Simulation summary

ScRhSi₂ (space group Pnma) by Meep, on r²SCAN → 365 nm extinction ratio as a wire-grid polarizer 34.8 dB, WGP transmittance at 365 nm 65 %
Al₂Si₂O₇ (space group C2/c) by HSE06 → κL along a at room temperature (HSE06, BTE) 21.43 W/mK, HSE06-BTE κl ∥ b at room temperature 20.17 W/mK, c-axis κl at room temperature obtained by solving the BTE at the HSE06 level 23.62 W/mK, thermal-conductivity-weighted median phonon mean free path at room temperature from HSE06 BTE calculations 141.9 nm, average lattice thermal conductivity without isotope scattering at room temperature from the Boltzmann transport equation using HSE06 21.90 W/mK, Γ_4ph/Γ_total of heat-carrying modes (300 K, BTE, HSE06) 8.3 %
La₃Cu₂Sn₇ (space group Cmmm) by r²SCAN → volumetric mass density 7.44 g/cm³, formation energy with respect to competing phases 36 meV/atom, cohesive energy Ec 4.09 eV per atom, density of states at the Fermi energy 0.42 per eV per atom
YMg₂In₃ (space group Immm) by r²SCAN (remark: the magnetic order is undecided) → magnetization M 0.08 Bohr magnetons per atom
vacancy-ordered double perovskite Cs₂TeCl₆ (space group Fm3̄m) by Boltzmann equation in r²SCAN → mean fractional phonon linewidth ⟨Γ/ω⟩ at room temperature from r²SCAN 11.6 %
Ba₃B₂N₄ (space group P2₁2₁2₁) by HSE06 → calculated direct band gap 3.77 eV, bandgap calculated with spin–orbit coupling (SOC) 3.58 eV, volumetric mass density 4.69 g/cm³, formation energy with respect to competing phases -122 meV/atom
beta-Si₃N₄ (space group P6₃/m) by HSE06 → κL along a at room temperature (HSE06, BTE) 137.82 W/mK, HSE06-BTE κl ∥ b at room temperature 137.82 W/mK, c-axis κl at room temperature obtained by solving the BTE at the HSE06 level 325.01 W/mK, thermal-conductivity-weighted median phonon mean free path at room temperature from HSE06 BTE calculations 239.8 nm, average lattice thermal conductivity without isotope scattering at room temperature from the Boltzmann transport equation using HSE06 210.80 W/mK, Γ_4ph/Γ_total of heat-carrying modes (300 K, BTE, HSE06) 1.9 % [measured: thermal conductivity 69 W/(m K) (in the basal plane, 300 K), thermal conductivity 180 W/(m K) (β, along c, from thermal diffusivity)]
AgSb₂As (space group P4mm) by r²SCAN+rVV10 → volumetric mass density 7.42 g/cm³, formation energy with respect to competing phases 125 meV/atom, cohesive energy Ec 2.84 eV per atom, density of states at the Fermi energy 0.35 per eV per atom
(112̄3)-oriented Y₃Rh₄Hg surface (space group R3̄m) by r²SCAN → work function 3.47 eV
Ti₅Os (space group Cmmm) by r²SCAN → average interband ε2 from 800 to 2500 nm 33.5, average 700–1350 nm optical absorption per particle volume for a small spherical nanoparticle in water 5.2 μm² per μm³, average 400–700 nm optical absorption per particle volume for a small spherical nanoparticle in water 9.9 μm² per μm³
AgCdGaTe₃ (space group Cm) by G0W0 with spin-orbit coupling → calculated electronic band gap 0.73 eV
Hg₂InBi₅ (space group Cm) by Meep, on r²SCAN+rVV10 → image contrast of the mask's dense lines 93.5 %, reticle-induced offset in best focus between two pitches 18.0 nm
(001)-oriented Zr₃TiO₈ surface (space group I4̄2m) by r²SCAN → surface formation energy 1.29 J m⁻²
NdYI₃ (space group C2/m) by r²SCAN+rVV10 → volumetric mass density 5.37 g/cm³, formation energy with respect to competing phases 53 meV/atom
CaBr₂·2H₂O (space group Pbcn) by r²SCAN+rVV10 → cell volume per atom 15.9 A^3/atom
SrAuO2 (space group C2/m), gap: HSE06, wavelength: 589, thickness: 500 by r²SCAN → calculated Kane energy at the minimum direct band gap 0.01 eV